DFT results

Measurements on InN (P63mc) find a volume of 15.39 Å³/atom (diffraction). r2SCAN meta-GGA gives InN a volume of 15.6 Å³/atom.

r2SCAN-L predicts that tetragonal Sn2YMg [No. 123] has a formation energy of -0.46 eV/atom.

r2SCAN meta-GGA gives CdSnGeZnS4 [Pm] (remark: doubtful) a mean electronic relative permittivity of 8.135 and a long-wavelength refractive index (mean over directions) of 2.852.

HSE06 hybrid DFT predicts that tetragonal Pt2PdFe [No. 123] (-0.75% uniaxial strain along [110]) (remark: without LO-TO splitting) has a highest zone-center phonon frequency of 222 cm-1.

r2SCAN meta-GGA predicts that Sc3GaO [Pm-3m] has a density of states within about 0.2 eV of the Fermi level of 0.598 states/eV per atom, a shear modulus (Hill average) of 72.05 GPa, a Young's modulus (Hill average) of 178.2 GPa, an elastic constant C11 of 215.5 GPa, an elastic constant C12 of 61.23 GPa and an elastic constant C44 of 68.85 GPa.

r2SCAN meta-GGA predicts that monoclinic NiCo7Ti4 [No. 10] has a volume of 11.9 Å³/atom.

r2SCAN meta-GGA gives tetragonal VCdAg2Te4 [No. 121] (-0.5% uniaxial strain along [001]) a lowest optical phonon at the zone centre (negative if imaginary) of 32.54 cm⁻¹.

r2SCAN+D3(BJ) gives tetragonal ScSbO4 [No. 88] a mean electron effective mass of 0.46 m_e.